At the rMS-RPBEl level, CaIn2Zn2 [Fmmm, no. 69] shows a density of states within about 0.4 eV of the Fermi level of 0.373 states/eV per atom.
At the DFT-PBEsol level, ThCr2Si2-type LaNi2As2 ((001) biaxial strain, ε = -0.75%) shows a lowest optical phonon at the zone centre (negative if imaginary) of 13.94 cm⁻¹.
At the DFT (LDA) level, Cd2GeSiAs4 [I-42m, no. 121] (remark: without LO-TO splitting) shows a highest zone-center phonon of 379 cm-1.
According to rVV10, BiSb3Te4S2 [Pm, no. 6] has a bulk modulus of 34 GPa.
Measurements on InAs (F-43m) find a volume of 27.79 Å³/atom (diffraction). At the r2SCAN+rVV10 level, InAs [P4/nmm] shows a volume of 24 Å³/atom.
At the PBEsol+DMFT level, ZrNbSn [I4/mmm, no. 139] shows a largest lasting moment of a d shell in the paramagnet of 0.121 μB, a largest instantaneous moment of a d shell of 1.729 μB and a mass enhancement of the quasiparticles of 1.063.
According to r2SCAN+D3(BJ)-ATM+SOC, Rh2CuAl3 [P3m1, no. 156] has a volume of 14 Å³/atom.
According to SOGGA, In2Si2O7 [C2/m] (-2% uniaxial strain along [001]) has an energy relative to the unstrained cell of 2.300 meV/atom and a uniaxial stress, positive in tension of -2.785 GPa.
According to r2SCAN+D4, KGaPH [P3m1, no. 156] has a lowest optical phonon at the zone centre (negative if imaginary) of 114.6 cm⁻¹, a mean electronic relative permittivity of 5.870, a long-wavelength refractive index (mean over directions) of 2.423 and a birefringence (extraordinary less ordinary index) of -0.525.
At the hybrid DFT (HSE06) level, NbWGeC3 [P3m1, no. 156] shows a formation energy of 0.5 eV/atom.
At the DFT-PBEsol level, InGa3P2Sb2 [Pm] shows a formation energy of -0.1 eV/atom.
At the DFT (r2SCAN) level, AgTlSe [Pnma, no. 62] (at the lattice parameters of AgTlTe) (remark: doubtful: a control may not isolate what it is meant to, or may not be quite as described) shows a mean distance to the nearest neighbour of 2.925 Å and a mean distance from the Se site to its 4 nearest neighbours of 2.917 Å.
At the DFT (r2SCAN) level, NaSrSeCl [R3m, no. 160] shows a computed smallest direct gap of 3.284 eV.
At the DFT-PBEsol level, Mn2FeIn [F-43m, no. 216] (remark: not the ground state) shows a formation energy of 0.3 eV/atom.
At the DFT-PBEsol level, In2Ga2AsP2Sb [P2, no. 3] (under an applied pressure of 1 GPa) shows a volume of 25 Å³/atom.
At the hybrid DFT (HSE06) level, Ti4Ru [I4/m, no. 87] shows a computed band gap of 0.0 eV.